At the DFT (r2SCAN) level, Tl2MgNiAl10F36 (space group P-1) shows an E_f of -3.62 eV per atom.

Experiment gives Cs3As7 (Pbca) a volume of 36.98 Å³/atom (diffraction). According to DFT (r2SCAN), Cs3As7 (space group Cmc21) has a cell volume per atom of 41.9 Å³ per atom.

According to r2SCAN+rVV10, BaTiF6 (space group R-3m, #166) has a net magnetization of 0.00 Bohr magnetons per atom.

In the lab, ZrPd3 (P63/mmc) shows a formation enthalpy of -338 kJ/mol. According to r2SCAN+rVV10, D024 ZrPd3 (space group P63/mmc, #194) has an E_f of -0.85 eV per atom.

According to HSE06 with spin-orbit coupling where it matters, averaged at 300 K, over all directions, BeP2 (space group P21/c, #14) (carriers: holes) has a direction-averaged hole mass from HSE06 of 0.47 mₑ.

At the DFT (r2SCAN) level, Tm3O4F (space group C2/c, #15) (temperature: 300) shows a lattice thermal conductivity along the c axis at room temperature (BTE, r2SCAN) of 6.73 W m-1 K-1.

At the DFT (r2SCAN) level, the (0001) face of CdAlSiAs3 (space group P31, #144) (remark: may be polar) shows a surface formation energy of 0.73 J/m².

At the DFT (PBEsol) level, Ni3PdZn4 (space group I4/mmm, #139) shows a phonon-limited electrical resistivity at room temperature in the lowest-resistivity direction of 2.72 micro-ohm cm, a resistivity anisotropy ρ_max/ρ_min of 2.01, a phonon contribution to the electrical resistivity at 77 K (Ziman formula) of 0.68 micro-ohm cm, a temperature coefficient of resistivity (TCR) due to electron-phonon scattering at room temperature of 0.358 % per K, an electron mean free time in the Drude model at room temperature of 29.7 fs and a plasma frequency (PBEsol) of 6.34 eV.

According to a photodiode's simulation (drift-diffusion, with HSE06's gap and AMSET on r2SCAN's bands), Zn6Ge5SiAs12 (space group I-4, #82) (wavelength: 630, thickness: 500, diameter: 5, bias: 0, gap: HSE06, bands: semilocal) has a photodiode f_3dB of 152.94 GHz, a QE at 630 nm of 95 %, an efficiency-bandwidth product of 144.86 GHz and a J_sat of 28993.8 A/cm².

At the hybrid DFT (HSE06) level, Al2Ge3As4 (space group P-3m1, #164) shows a cell volume per atom of 23.3 Å³ per atom.

According to hybrid DFT (HSE06), CdRe2O8 (space group P-3m1, #164) has a computed lowest direct bandgap of 5.56 eV.

According to a fit to the RPA's screening (on r2SCAN's bands), AgTaO3 (space group R-3, #148) has a screening parameter of 1.40 Å⁻¹.

At the hybrid DFT (HSE06) level, BeSiP2 (space group Pna21) shows a computed lowest direct bandgap of 2.08 eV.

According to hybrid DFT (HSE06), Tl2Mg2(SO4)3 (space group P213) has an E_f of -1.79 eV per atom.

According to TASK, CaBeAlCN (space group P3m1, #156) has a computed difference between the minimum direct gap and the fundamental gap with the TASK functional of 1.32 eV.

At the HSE06 with spin-orbit coupling where it matters, at 300 K level, sillenite Bi12TiO20 (carriers: electrons) shows an electron density-of-states effective mass (HSE06) of 1.66 mₑ.

According to DFT (r2SCAN), the (001) surface of Ti3AlN (space group Cmcm) has a surface formation energy of 2.12 J/m².

According to r2SCAN+rVV10, HgMoAsPSe2 (space group P3m1) has a computed lowest direct bandgap of 1.08 eV.

At the DFT (r2SCAN) level, Dy2RhCu (space group Fm-3m, #225) shows a cell volume per atom of 20.1 Å³ per atom.

According to r2SCAN+U, VWO4 (space group Pc) has a net magnetization of 0.50 Bohr magnetons per atom.

At the hybrid DFT (HSE06) level, LiZnSi3N5 (space group P21, #4) shows an E_f of -1.02 eV per atom.

At the DFT (r2SCAN) level, CdB4N4 (space group P-6m2, #187) shows a ρ_calc of 3.35 g/cm³, an E_hull (compound itself excluded from the hull) of 33 meV per atom, a cohesive energy per atom of 6.19 eV per atom and a density of states at the Fermi level of 0.04 per eV per atom.

According to DD-RSH-CAM, Si16C17 (space group P31m) has a computed electronic band gap of 2.98 eV.

According to DFT (r2SCAN), the (01-14) face of InGaAlBiSb2 (space group P3m1, #156) has a surface formation energy of 0.48 J/m².